Simulation summary

[DFT (PBEsol)] (0 0 1)-oriented lutetium orthovanadate surface (space group No. 13), 5.1 Å slab: ionization energy = 7.5 eV
[DFT (r2SCAN)] Ba3CaGa3 (space group No. 194), neutral Ca vacancy (V_Ca), supercell of 42 atoms: mean outward shift of the defect site's first shell of neighbours = 0.013 Å, largest shift of a host atom = 0.510 Å
[PET-MAD-S 1.6 (machine-learned potential)] Sc3Sn (space group No. 221): shear modulus (Hill average) = 31.26 GPa, Young's modulus (Hill average) = 81.00 GPa, elastic constant C11 = 90.46 GPa, elastic constant C12 = 53.84 GPa, elastic constant C44 = 44.73 GPa, Poisson's ratio (Hill average) = 0.296
[DFT (PBEsol)] InNiO3 (space group No. 161) (remark: doubtful): formation energy = -1.2 eV/atom
[DFT (PBEsol)] (11-20)-oriented Mg2NiO3 surface (space group No. 164), 4.5 Å slab: surface energy = 2.1 J/m2
[HISS] (1 0 0)-oriented Fe2Pt2Pd5 surface (space group No. 12), 8.2 Å slab: work function = 4.6 eV
[DFT (PBEsol)] Mg2Hg3Te5 (space group No. 22): volume = 34 Å³/atom
[DFT (PBEsol)] (10-10)-oriented YSc3Ni4 surface (space group No. 166), 6.4 Å slab: work function = 3.3 eV
[rVV10] SiS (space group Cmc21), sheet, 1 layer: electron affinity = 4.7 eV
[DFT (PBEsol)] Ti2VSn (space group No. 123): bulk modulus = 135 GPa
[M11-L] L12 NbRu3: density of states within about 0.4 eV of the Fermi level = 1.138 states/eV per atom
[DFT (r2SCAN)] Ba8Sr6Ir (space group No. 148), substitutional Rb on the Ba site (Rb_Ba) (12-fold site), site fraction 1/16: density of states within about 0.4 eV of the Fermi level = 1.208 states/eV per atom
[DFT (PBEsol)] YAuAgGa (space group Imm2): lattice constant a = 4.748 Å, lattice constant b = 4.765 Å, lattice constant c = 6.726 Å, density = 10.11 g/cm³, mean distance to the nearest neighbour = 2.906 Å, mean distance from Ga to its 8 nearest neighbours = 2.913 Å
[HISS] KCdCO3F (space group No. 188): calculated widest gap near the Fermi level = 5.918 eV, calculated gap between filled and empty levels = 5.918 eV; vs observed: KCdCO3F (P-6m2): optical gap = 5.46 eV (powder, UV-vis diffuse reflectance)
[hybrid DFT (HSE06)] Nb3MnS6 (space group No. 182), substitutional Cd on the Mn site (Cd_Mn), site fraction 1/4: net spin moment of the cell = 14.23 μB, largest spin moment on one atom = 4.410 μB
[DFT-LDA] Ag3Sn4 (space group C2/m), (001) surface, 16.6 Å film: work function = 4.5 eV
[DFT (r2SCAN)] Sb2OSSe (space group C2/m): mean electron effective mass = 0.29 m_e
[HSE12s] CrPO5, substitutional S on the P site (S_P) in a sheet, site fraction 1/4 (remark: doubtful: differences from other cells or methods may come from unequal k-meshes, smearings or other settings): calculated widest gap near the Fermi level = 2.955 eV, calculated gap between filled and empty levels = 0.000 eV, largest spin moment on one atom = 1.438 μB
[optPBE-vdW] (0 1 0)-oriented Zr2Ru3PdSi3 surface (space group No. 38), 21.7 Å slab: density of states within about 0.2 eV of the Fermi level = 0.587 states/eV per atom
[vdW-DF-cx] Fe2AgS3, film, in (001) orientation,, around 11 angstroms thick, outermost sulfur swapped out for selenium (remark: doubtful): net magnetic moment = 0.4 μB/atom
[mBEEF] InAl3P3As (space group Amm2), Sb substituting for P (next to 3 Al and 1 In), 1 in 12: calculated widest gap near the Fermi level = 1.514 eV, calculated gap between filled and empty levels = 1.514 eV
[DFT (r2SCAN)] CrPdAu2 (space group No. 123), neutral Pd-on-Au antisite (Pd_Au), supercell of 32 atoms: mean outward shift of the defect site's first shell of neighbours = -0.021 Å, largest shift of a host atom = 0.038 Å
[r2SCAN+D3(BJ)+SOC] Sc4Ag2CuAl (space group R-3m), Au substituting for Ag, 1 in 8: density of states within about 0.4 eV of the Fermi level = 0.722 states/eV per atom
[DFT (r2SCAN)] Au5Ga2Sn2 (space group No. 2): volume = 20 Å³/atom